At the HSE06 hybrid DFT level, Cd2GeSiAs4 in I-42m, tetragonal shows a calculated band gap Eg of 0.00 eV. At the r2SCAN meta-GGA level, InGaTe2 in P4/mmm (at 6 GPa) shows a c-axis resistivity–mean free path product of 12.44 10⁻¹⁶ Ω m². According to SCAN+rVV10, MoS3 in Imma has an average DOS within approximately ±0.4 eV of the Fermi level of 0.605 states/eV per atom. According to GW (G0W0@PBE), cubic antiperovskite Ca3NSb (P = 1.5 GPa) has a calculated band gap Eg of 0.93 eV. At the r²SCAN+D3(BJ)-ATM level, ordered Mg0.75Zn0.25Pt in I4/mmm, tetragonal shows a formation energy per atom of -0.86 eV per atom. According to DFT (PBEsol), HgBaSe2 in Amm2, orthorhombic ([100] axis strained uniaxially by -1%) has an energy relative to the unstrained structure of 0.472 meV/atom and a uniaxial stress (tension positive) of -0.500 GPa. According to HSEsol, AgCu2Au3 in C2/m, monoclinic has an atomic volume of 15.2 Å3/atom. According to HSE06 hybrid DFT, Cs3TeH in Pm-3m, cubic has a calculated lowest direct bandgap of 3.062 eV. According to r2SCAN meta-GGA, Ag2CdSnS2Se2 in C2 has an atomic volume of 26.2 Å3/atom. At the PET-OMat-S+D3(BJ) (machine-learned potential) level, gallium(II) sulfide in R-3m, rhombohedral ([11-20]–[0001] shear strain: +2.25%) (remark: without LO-TO splitting) shows an ω_max(Γ) of 357 cm⁻¹. Measurements on GaS (3R rhombohedral R-3m) find a highest zone-centre phonon of 362 cm⁻¹ (film, Raman). According to PET-OMat-S (machine-learned potential), In2Cu2Te3S in C2, monoclinic has an atomic volume of 28.5 Å3/atom. At the DFT (PBEsol) level, PtYP in P-6m2, hexagonal shows an atomic volume of 18.5 Å3/atom. At the r2SCAN meta-GGA level, Mg2Cd3Se2Te3 in Imm2 (at 8 GPa) shows a calculated lowest direct bandgap of 1.942 eV. According to DFT (PBEsol), Au8WTa in Cmmm, orthorhombic has an atomic volume of 16.8 Å3/atom. At the r2SCAN meta-GGA level, potassium bisulfide in P21/m, monoclinic (biaxial ε∥ = +2.4%, (001) plane) shows a static relative permittivity of 6.3. At the vdW-DF3-opt1 level, lithium hexafluorobismuthate in P312, trigonal shows an atomic volume of 12.8 Å3/atom. Experiment gives LiBiF6 (R-3) a volume of 13.55 Å³/atom (diffraction). At the HSE06 hybrid DFT level, InMn2AgTe4 in I-42m, tetragonal (biaxial ε∥ = +0.75%, (001) plane) shows a total magnetic moment per atom of 0.00 μB per atom. At the PET-OMAD-S (machine-learned potential) level, Ba3As2 in P-3m1 shows a formation energy per atom of -1.06 eV per atom. According to PBE0, TiCu2Ag2S4 in I-42m, tetragonal has an atomic volume of 20.3 Å3/atom. According to HSE06 hybrid DFT, chalcopyrite cadmium silicon arsenide in I-42d, tetragonal ([110]–[001] shear strain: +3%) has a lowest optical-branch frequency at the BZ center (negative for an imaginary mode) of 52.49 cm⁻¹. At the PET-OMat-S (machine-learned potential) level, Zn2MgS2Se in P3m1, trigonal shows a lowest optical-branch frequency at the BZ center (negative for an imaginary mode) of 52.53 cm⁻¹, a Tr(κL)/3 at room temperature of 12.12 W/(m K), a lattice thermal conductivity perpendicular to the c axis at room temperature of 13.48 W/(m K), a phonon thermal conductivity along the c-axis at room temperature of 9.379 W/(m K) and a lattice thermal conductivity (κxx + κyy + κzz)/3 at room temperature with one isotope per element of 12.68 W/(m K). According to r2SCAN meta-GGA, PtCoO2 in R-3m has an a of 2.823 Å, a lattice constant c of 17.79 Å, a mass per unit volume of 11.61 g/cm3, an average nearest-neighbor distance ⟨dNN⟩ of 1.921 Å, a minimum first-shell distance around Co of 1.895 Å and a longest Co bond length in the first coordination shell of 1.895 Å. In the lab, it shows a = 2.823, c = 17.808 Å (delafossite, hexagonal setting, powder XRD). According to HSE06 hybrid DFT, Mg2ZrO4 in Pbam (on the lattice of Mg2TiO4) has a calculated band gap Eg of 5.36 eV. At the vdW-DF2 level, CuSn2 in Fm-3m (on the lattice of PdSn2) (remark: doubtful) shows an average DOS within approximately ±0.2 eV of the Fermi level of 0.657 states/eV per atom and a mean carrier speed at the Fermi energy of 9.165 10⁵ m/s. At the r2SCAN meta-GGA level, BeMg3SeTe3 in Cm shows a directional harmonic mean hole mass ⟨1/mh*⟩⁻¹ of 0.585 m_0. According to PET-OMat-S (machine-learned potential), GaAgAuY in Imm2, orthorhombic has an ω_max(Γ) of the simulation cell of 172.2 cm⁻¹. According to r2SCAN meta-GGA, In2GaPAs2 in I-4m2 has an atomic volume of 25.6 Å3/atom. At the r2SCAN meta-GGA level, BiHgLaO in P4/nmm, tetragonal shows a mass per unit volume of 9.674 g/cm3, an average nearest-neighbor distance ⟨dNN⟩ of 2.729 Å, an a of 4.396 Å, a lattice constant c of 10.03 Å and a Bi-site bond length averaged over the 4 nearest neighbours of 3.008 Å. According to BLYP, InCu2Hf in Fm-3m, cubic has an atomic volume of 17.1 Å3/atom. At the r2SCAN meta-GGA level, Sr2Ir2GaSi in P4mm shows an intrinsic resistivity at 300 K of 34.5 uOhm cm. At the r²SCAN+SOC level, AlB2-type titanium diboride in P6/mmm, hexagonal shows an average DOS within approximately ±0.4 eV of the Fermi level of 0.135 states/eV per atom, an intraband plasma frequency ωp (isotropic average) of 3.702 eV, an in-plane Drude plasma frequency of 3.793 eV, a direction-averaged ρλ of 22.79 10⁻¹⁶ Ω m², an ab-plane ρ × λ of 20.94 10⁻¹⁶ Ω m² and a c-axis resistivity–mean free path product of 27.67 10⁻¹⁶ Ω m². According to DFT (PBEsol), Be2Sn2P3As in C2 (+1.2% biaxial strain in the (001) plane) has a lowest optical-branch frequency at the BZ center (negative for an imaginary mode) of 91.68 cm⁻¹.